1. Rb3WO3F3 (space group R3): r²SCAN electron effective mass 2.74 m_e
2. orthorhombic CsPbBr3: r²SCAN lattice constant a 9.850 Å, lattice constant b 4.612 Å, lattice constant c 16.94 Å, density 5.005 g/cm³, mean distance to the nearest neighbour 3.116 Å, shortest distance from Br to its first shell of neighbours 2.864 Å [observed: a = 5.874 Å (perovskite, on the paper's own axes), density 4.86 g/cm³ (orthorhombic)]
3. SiC (space group Cmmm), +2.25% shear strain between [010] and [100]: MACE-MPA-0+D3(BJ) (machine-learned potential) (remark: doubtful: it relaxed to a cell whose proportions differ from the given one's by over 8%) energy relative to the unstrained cell 0.096 meV/atom, shear stress 0.116 GPa
4. Na4ZnAs2 (space group R-3m): PBEsol lowest optical phonon at the zone centre (negative if imaginary) 34.71 cm⁻¹
5. B2 CoFe, -3% biaxial strain in the (111) plane: PBEsol volume 10.6 Å³/atom [observed: unstrained CoFe (Pm-3m): volume 11.66 Å³/atom (diffraction)]
6. A15 W, +2.4% biaxial strain in the (110) plane: GFN1-xTB (tight binding) volume 18.1 Å³/atom [observed: unstrained W (Pm-3n): volume 16.42 Å³/atom (diffraction)]
7. Cs2K2Mg4Bi3Sb (space group I4mm): r²SCAN (remark: without LO-TO splitting) highest zone-center phonon 259 cm-1
8. CsLi2N (space group P1): PBEsol (remark: doubtful) static dielectric constant 25.5
9. AuPS2 (space group Pm), +1% biaxial strain in the (100) plane: HSE06+D3 longest distance from P to its first shell of neighbours 2.282 Å, strain normal to the (100) plane -0.806 %
10. Cs2Ti2O5 (space group C2/m): r²SCAN volume 18.0 Å³/atom
11. reidite (ZrSiO4) (space group I41/a), +0.8% biaxial strain in the (001) plane: HSE06 calculated smallest direct gap 6.057 eV, energy relative to the unstrained cell 1.965 meV/atom, mean in-plane stress, positive in tension 3.988 GPa
12. CoRh2Ni (space group I-4m2): SevenNet-l3i5 (machine-learned potential) (remark: without LO-TO splitting) highest zone-center phonon 250 cm-1